Computed values

We ran SevenNet-l3i5 (machine-learned potential) on YGeTaO6 in P-31c (remark: without LO-TO splitting) and found that its highest optical phonon frequency at Γ is 723 cm-1.
When BiSn2Zn2AsSb2 in P1 (-2.4% strain applied along the [001] axis) is calculated with SevenNet-l3i5 (machine-learned potential), the E_strain is 1.964 meV atom⁻¹ and the σ (uniaxial, tension positive) is -0.807 GPa.
When hcp Lu (+1.5% strain applied along the [11-20] axis) is calculated with SevenNet-l3i5 (machine-learned potential), the lowest ω_opt(Γ) (< 0 if imaginary) is 57.22 cm-1.
We ran HSE06 on AlFe2Hf in Fm-3m (+2% strain along [110], no Poisson relaxation) and found that its magnetization M is 0.25 μB per atom.
When Ga3NAs2 in I-4m2 is calculated with PBEsol, the lowest ω_opt(Γ) (< 0 if imaginary) is 63.91 cm-1.
When Bi2Sn2Ca in R-3m (-1% biaxial strain parallel to (10-10)) is calculated with PET-OMAD-S (machine-learned potential), the cell volume per atom is 31.2 Å³/atom.
We ran PBEsol on BeCdMg3SeTe4 in Cm (remark: without LO-TO splitting) and found that its highest optical phonon frequency at Γ is 446 cm-1.
When MnLi2Cl4 in I-4 is calculated with PET-OMat-S (machine-learned potential), the single-crystal elastic constant C44 is 7.80 GPa and the Hill-averaged Poisson ratio is 0.296.
When ZnFeMnMo in F-43m is calculated with rVV10, the DOS within ~0.2 eV of EF is 0.959 states/eV per atom, the average vF is 1.835 10⁵ m/s, the spin polarization ratio near the Fermi energy is -75.90 % and the maximum local spin moment is 0.689 Bohr magnetons.
We ran r2SCAN on Nb2MgO5 in Cmcm and found that its strong optical absorption onset E_onset at 10 μm⁻¹ is 0.893 eV, its optical reflectivity at a wavelength of 589 nm is 20.45 %, its real part of the complex refractive index at 589 nm is 2.399, its extinction coefficient k at 589 nm is 0.713, its real part of the complex refractive index at 193 nm is 1.991 and its extinction coefficient k at 193 nm is 1.092.
We ran PBEsol on AsTlF6 in R-3 and found that its density is 4.984 g cm⁻³, its average distance from each atom to its closest neighbor is 2.037 Å, its lattice parameter a is 5.571 Å, its c is 14.62 Å and its mean distance d_avg of the 6 nearest atoms from the As site is 2.014 Å. In experiments on it, a = 7.508, c = 7.674 Å (single crystal, 200 K, single-crystal X-ray diffraction).
We ran r²SCAN+rVV10 on CuGeS3 in P21/m and found that its E_f is -0.35 eV/atom.
When Pb7Si in P-4m2 is calculated with PBEsol (remark: doubtful), the DOS within ~0.2 eV of EF is 0.300 states/eV per atom.
We ran PBEsol on Fe3Cd2Ge in R-3m and found that its E_f is 0.10 eV/atom.
When Zr2LaMg3 in P4/mmm is calculated with rVV10, the DOS within ~0.2 eV of EF is 1.139 states/eV per atom.
When RhSbS in Pmn21 (+1.5% strain applied along the [100] axis) is calculated with HSE06, the theoretical VBM–CBM gap is 0.67 eV.
We ran rSCAN on CuNiCo in P3m1 (at 4 GPa) and found that its theoretical VBM–CBM gap is 0.00 eV.
We ran HSE06 on Pb3Cl4Br2 in P-3m1 and found that its theoretical VBM–CBM gap is 3.85 eV.
We ran HSE06+D3(BJ) on In2Sr3O4Te2 in R-3m (at 6 GPa) (remark: doubtful: it relaxed to a cell whose proportions differ from the given one's by over 8%) and found that its DOS within ~0.4 eV of EF is 0.167 states/eV per atom.
When ZrCdSi2O7 in C2 (-4.5% strain applied along the [100] axis) is calculated with PBEsol, the cell volume per atom is 12.2 Å³/atom.
When HgAg2SiO4 in I-4 is calculated with MACE-MPA-0 (machine-learned potential), the lowest ω_opt(Γ) (< 0 if imaginary) is 12.48 cm-1.
We ran DSH on p-chloranil (C6Cl4O2) and found that its theoretical VBM–CBM gap is 4.36 eV.
We ran r2SCAN on double perovskite TaLa2NaO6 (+2.4% biaxial strain parallel to (100)) (remark: doubtful) and found that its hole conductivity effective mass (directional harmonic mean) is 3.130 mₑ.
When cubic TiS2 (-2.4% strain applied along the [001] axis) is calculated with ωB97X, the theoretical minimum direct energy gap is 4.183 eV.